Lattice constant a: calculated and measured

hexagonal Ta5Si3 (P63/mcm). Calculations give 7.497 Å with r²SCAN, 7.464 Å with GGA-PBEsol and 7.52 Å with GGA-PBE. Experiment gives 7.469 Å, 7.459 Å (hexagonal, stabilized by carbon, nitrogen and boron), 7.474 Å (hexagonal) and 7.47 Å (D8_8).

Ni2Ga3 (P-3m1). Calculations give 4.076 Å with GGA-PBE and 4.006 Å with GGA-PBEsol. In the lab it is 4.05 Å (D5_13) and 4.06 Å (D5_13 type).

wurtzite CuH. Calculations give 2.785 Å with DFT-LDA, 2.864 Å with PBE0, 2.828 Å with GGA-PBEsol, 2.828 Å with r²SCAN and 2.866 Å with HSE. Measurements give 2.893 Å (wurtzite), 2.89 Å (wurtzite, X-ray and neutron diffraction) and 2.899 Å (wurtzite).

BaCo2As2O8 (R-3). Calculations give 5.004 Å with GGA-PBE and 5.059 Å with PBE+U. Experiment gives 5.007 Å, 5.004 Å (trigonal honeycomb, hexagonal setting, powder XRD) and 5 Å (4.2 K).

CePd2Ge2 (I4/mmm). Calculations give 4.239 Å with GGA-PBEsol. Experiment gives 4.337 Å (ThCr2Si2-type tetragonal, powder XRD) and 4.369 Å (CeAl2Ga2 type).

Ba2MnZn2As2O2 (I4/mmm). Calculations give 4.17 Å with GGA-PBEsol and 4.222 Å with r²SCAN. Measurements give 4.243 Å (Sr2Mn2As2O2 type, neutron diffraction) and 4.234 Å.

Pu5Si3 (I4/mcm). Calculations give 11.33 Å with GGA-PBEsol. In the lab it is 11.403 Å (tetragonal) and 11.407 Å (X-ray diffraction).

thorite (ThSiO4). Calculations give 7.151 Å with r²SCAN. Experiment gives 7.143 Å (thorite (zircon type), 298 K, X-ray diffraction), 7.142 Å (diffraction), 7.135 Å (α, zircon type (thorite), hydrothermal, post-treated) and 7.132 Å (thorite).

zinc-blende BeSe (F-43m). Calculations give 5.144 Å with HSE, 5.082 Å with DFT-LDA, 5.151 Å with PBE0, 5.178 Å with GGA-PBE and 5.156 Å with SCAN. Measurements give 5.14 Å (cF8), 5.13 Å (sphalerite), 5.139 Å (sphalerite, 298 K) and 5.148 Å.

inverse perovskite Ba3PbO (Pm-3m). Calculations give 5.486 Å with r²SCAN, 5.428 Å with GGA-PBEsol and 5.553 Å with GGA-PBE. In the lab it is 5.459 Å (antiperovskite).

CuIr2S4 (I41/amd). Calculations give 7.023 Å with GGA-PBE. Measurements give 6.864 Å (10 K, diffraction).

Sr3NiPtO6 (R-3c). Calculations give 9.478 Å with GGA-PBEsol and 9.58 Å with r²SCAN. Measurements give 9.589 Å (K4CdCl6-type, hexagonal setting, 300 K, powder X-ray diffraction) and 9.583 Å (K4CdCl6-derived rhombohedral, ceramic, hexagonal setting, x-ray diffraction).

HoAuSn (F-43m). Calculations give 6.669 Å with GGA-PBEsol. In the lab it is 6.624 Å (MgAgAs type, X-ray powder diffraction).

Mg3NF3 (Pm-3m). Calculations give 4.193 Å with r²SCAN and 4.215 Å with GGA-PBEsol. Measurements give 4.216 Å (cubic, powder X-ray diffraction).

LiMgPtSb (F-43m). Calculations give 6.459 Å with GGA-PBEsol and 6.48 Å with r²SCAN. Experiment gives 6.308 Å (filled zincblende type).

TmH3 (P63/mmc). Calculations give 3.561 Å with GGA-PBEsol. In the lab it is 3.599 Å (LaF3 type (tysonite)).